Simulation summary

Crystal  Symmetry  Case  measured  Functional  Result
Ag2AuCu5  Amm2  -  -  DFT (PBEsol)  density of electronic states g(E) within roughly 0.2 eV on either side of the Fermi level 0.283 states/eV per atom
PbSeSnTe  Pmm2, No. 25  +1.2% biaxial strain in the (001) plane  -  r2SCAN meta-GGA  energy relative to the unstrained structure 2.285 meV per atom; mean in-plane stress (negative in compression) 0.998 GPa
Ir2VAl  Fm-3m  -  -  PET-OMat-S (machine-learned potential)  formation energy -0.56 eV per atom
CuNbO3  R-3  -  CuNbO3 (C2/m): smallest direct gap 2.09 eV (powder, diffuse reflectance)  DFT-LDA  computed smallest valence-to-conduction band gap at the same k-point 1.207 eV